Calculated properties

crystal & symmetry & experiment & method & volume per atom [Å³/atom] \\
\hline
Sc5Zr4N10 & C2/m & - & r²SCAN+rVV10 & 12.1 \\
Ba2SrTi2O7 & I4mm & - & r2SCAN meta-GGA & 13.8 \\
triclinic LiCu₆O₈ & P1̄, triclinic & - & r2SCAN meta-GGA & 10.5 \\
orthorhombic Sr₅O₄Te & Cmcm, orthorhombic & - & r2SCAN meta-GGA & 21.9 \\
tetragonal Cu₂O (copper(I) oxide) & I4/mmm, tetragonal & Cu2O (Pn-3m): volume = 12.96 Å³/atom (diffraction) & r2SCAN meta-GGA & 12.8 \\
Lu2CoRuGa2 & Pmc21 & - & r2SCAN meta-GGA & 17.6 \\
tetragonal CoSbO₄ & I4₁md, tetragonal & - & r²SCAN+U & 10.8 \\
cubic Ti₆Co₇Al₁₇ & Fm3̄m, cubic & - & r2SCAN meta-GGA & 13.6 \\
tetragonal Nb₂Ni₈TlBi₂ & I4/mmm, tetragonal & - & r2SCAN meta-GGA & 16.6 \\
tetragonal Li₅Pd₃H₅ & P4/mmm, tetragonal & - & r2SCAN meta-GGA & 9.9 \\
Fe5Sb2Te2 & P42/m & - & r2SCAN meta-GGA & 19.5 \\
NaZr8TaC8Bi2 & P3m1 & - & r2SCAN meta-GGA & 15.3 \\